crystal	symmetry	experimental value	theory	remark	result
antiperovskite Nd3PbN	Pm-3m	-	r²SCAN+rVV10	-	G 52.7 GPa; E-modulus 131 GPa; Poisson ratio (ν) 0.24; theoretical density 8.69 g cm⁻³; bulk modulus (K) 84.7 GPa; elastic anisotropy index Aᵁ 0.11
Nb1 W14 Zr1	Cmmm, no. 65	-	r²SCAN	-	average Bader volume per Zr atom 12.4 Å3; average Bader volume per Nb atom 13.9 Å3; average Bader volume per W atom 16.7 Å3
Cs2TiTe2Se	P-1	-	r²SCAN+rVV10	-	titanium electric field gradient (V$_{zz}$) 3.82 ×10²¹ V/m²; η of the EFG at Ti 0.09; Ti NQCC (absolute value) 22.8 MHz; position of the highest-frequency peak in the titanium NQR spectrum 4.89 MHz; selenium electric field gradient (V$_{zz}$) 3.00 ×10²¹ V/m²; η of the EFG at Se 0.91
F5 Li1 Mn1	Pmmn, no. 59	-	r²SCAN+U	-	maximum sphere-projected spin moment 2.43 μB
Ag1 Al1 F6 Zn1	P$\bar{3}$1c, no. 163	-	r²SCAN	-	average Bader volume per Ag atom 20.3 Å3; average Bader volume per Zn atom 8.8 Å3; average Bader volume per Al atom 3.0 Å3; average Bader volume per F atom 14.2 Å3
C2 Na2	Immm, no. 71	-	r²SCAN + spin-orbit coupling	-	r²SCAN energy gap with spin-orbit interaction 3.79 eV
Al1 Si1 Zr1	Cmcm, no. 63	-	r²SCAN	-	colour parameter L* 78; CIELAB a* 0.00; b* (CIELAB color) 2; CIELAB chroma 2
Ra2PtThO6	Fm-3m	-	r²SCAN	-	average Bader volume per Ra atom 25.7 Å3; average Bader volume per Pt atom 12.4 Å3; average Bader volume per Th atom 16.8 Å3; average Bader volume per O atom 13.2 Å3
Tm(OH)2Cl	Pnma	-	r²SCAN+rVV10 shifted to the HSE06 gap	4f levels left out	lowest photon energy with direct absorption coefficient α$_{dir}$ ≥ 1 μm⁻¹ 7.00 eV; theoretical absorption onset relative to the band gap 0.69 eV; lowest photon energy with direct absorption coefficient α$_{dir}$ ≥ 10 μm⁻¹ 7.35 eV; α at 589 nm (direct transitions only) 0.00 per μm; photovoltaic efficiency limit of a 0.5 μm film from direct optical transitions 0.0 %
Cu4 Se3 Tl1	P4/mmm, no. 123	-	r²SCAN	-	density of electronic states at ε$_F$ 0.35 per eV per atom
Ca3 Ga4 Ir2	C2/m, no. 12	-	r²SCAN	-	E$_{form}$ -0.6 eV atom⁻¹
C$_6$HCl$_6$N	Pbcm, no. 57	-	r²SCAN + spin-orbit coupling	-	valence-band spin-splitting energy 0.00 meV; k-linear spin-splitting coefficient of the valence band 0.00 eV Å; energy separation of the spin-split conduction bands 0.00 meV; coefficient α of the linear-in-k spin splitting in the conduction band 0.00 eV Å
C$_4$H$_7$ONICl	P$\bar{1}$, no. 2	-	r²SCAN+rVV10	-	elastic constant C$_{45}$ -2.5 GPa; elastic constant C$_{46}$ -2.6 GPa; elastic constant C$_{56}$ 3.4 GPa
Ba4 Ir2 O10 Zn1	Cmc2$_1$, no. 36	-	r²SCAN	-	electron DOS mass m$_{de}$ 13 mₑ; effective conduction band density of states (300 K) 1.2e+21 cm⁻³; energy offset of the next same-spin conduction band 0.00 eV; hole effective mass m$_h$* 16 mₑ; m*$_{DOS}$,h 9.2 mₑ; N$_V$ (300 K) 7e+20 cm⁻³
K$_8$CmO$_6$	R$\bar{3}$, no. 148	-	HSE06	-	theoretical band gap E$_g$ 0.9 eV
Ba1 O1 S1 Zn1	P3m1, no. 156	Ba1 O1 S1 Zn1 (Cmcm): optical gap 3.9 eV (give or take 0.3, at an unstated temperature, by diffuse-reflectance spectroscopy)	HSE06	-	theoretical minimum direct band gap 3.56 eV; theoretical band gap with SOC 3.46 eV
Ba1 Fe1 Nd2 S5	I4/mcm, no. 140	-	r²SCAN	-	electron effective mass in the ab plane 11 mₑ; m$_e$*[001] 1.9 mₑ
Ca1 Ce2 Cs2 S6	C2/m, no. 12	-	r²SCAN+rVV10	-	Ca NQCC (absolute value) 1.38 MHz; position of the highest-frequency peak in the calcium NQR spectrum 0.294 MHz; cerium electric field gradient (V$_{zz}$) 7.80 ×10²¹ V/m²; η of the EFG at Ce 0.04
inverse perovskite Ba$_3$GeO	Pnma, no. 62	-	r²SCAN+rVV10	-	bulk-to-shear modulus ratio 1.84; P-wave velocity V$_P$ 3.66 km s⁻¹; transverse speed of sound 2.06 km s⁻¹; average sound velocity 2.29 km s⁻¹; θ$_D$ 218 K; theoretical minimum κ$_L$ 0.44 W/m·K
B2 Co1 Cu2 O6	P2$_1$/c, no. 14	-	r²SCAN+U	-	formation energy relative to the convex hull 47 meV atom⁻¹; theoretical density 4.59 g cm⁻³
Ge1 Mg6 Sn2	Immm, no. 71	-	r²SCAN	-	germanium 4p occupation number per atom 4.6; centre of gravity of the occupied Ge 4p states with respect to the top of the valence band -2.56 eV
FeAsO4	I-4	-	r²SCAN+U	-	separation of the two highest valence bands in the VBM spin channel 0.04 eV
HgZn(SCN)4	I-4	-	r²SCAN	-	VB1–VB2 splitting 0.11 eV
ordered YPt$_2$In$_{0.5}$Al$_{1.5}$	P$\bar{4}$m2, no. 115	-	r²SCAN	-	unscreened Drude plasma energy 4.22 eV; unscreened plasma energy (minimum over polarisation directions) 2.56 eV; lowest plasmon energy ħω_pl 13.90 eV; negative of the ratio of the real to the imaginary part of the permittivity at 633 nm 0.55; solar absorptivity of the opaque material 37 %; T$_{lum}$ (film thickness 10 nm) 39 %
Au1 Pd2 Zn1	Fm$\bar{3}$m, no. 225	-	r²SCAN	-	palladium 4d occupation number per atom 9.5; Pd 4d-band center vs. E$_F$ (occupied states) -2.77 eV; gold 5d occupation number per atom 9.8; Au 5d-band center vs. E$_F$ (occupied states) -4.39 eV; zinc 3d occupation number per atom 10; Zn 3d-band center vs. E$_F$ (occupied states) -7.28 eV
C$_{17}$H$_{17}$BrO$_5$	P2$_1$, no. 4	-	r²SCAN + spin-orbit coupling	-	valence-band spin-splitting energy 2 meV; k-linear spin-splitting coefficient of the valence band 0.05 eV Å; energy separation of the spin-split conduction bands 0.00 meV
Cr3 Fe1 Zr2	Amm2, no. 38	-	r²SCAN	metallic, and in good metals electrons carry most of the heat	bulk-to-shear modulus ratio 1.75; P-wave velocity V$_P$ 4.71 km s⁻¹; transverse speed of sound 2.68 km s⁻¹; average sound velocity 2.98 km s⁻¹; θ$_D$ 351 K; theoretical minimum κ$_L$ 0.88 W/m·K
ZnMn4S8	R-3m	-	r²SCAN	-	Mn–S nearest-neighbor distance 2.36 angstrom; Zn–S nearest-neighbor distance 2.50 angstrom
CaGa2O(BO3)2	R32	-	r²SCAN	-	gallium 4s occupation number per atom 0.5; centre of gravity of the occupied Ga 4s states with respect to the top of the valence band -6.29 eV; gallium 4p occupation number per atom 0.8; centre of gravity of the occupied Ga 4p states with respect to the top of the valence band -3.62 eV; boron 2p occupation number per atom 1.0; centre of gravity of the occupied B 2p states with respect to the top of the valence band -4.41 eV
Ag1 Mg1 Sc4	P4/mmm, no. 123	-	r²SCAN	-	average volume per atom 23 A^3/atom
Ru5 Ti4 Y1	P4/mmm, no. 123	-	r²SCAN	-	density of electronic states at ε$_F$ 0.27 per eV per atom
Ag1 Ca1 Lu1 S3	C2/m, no. 12	-	r²SCAN	-	silver electric field gradient (V$_{zz}$) -7.24 ×10²¹ V/m²; η of the EFG at Ag 0.03; calcium electric field gradient (V$_{zz}$) 1.31 ×10²¹ V/m²; η of the EFG at Ca 0.30; Ca NQCC (absolute value) 1.30 MHz; position of the highest-frequency peak in the calcium NQR spectrum 0.275 MHz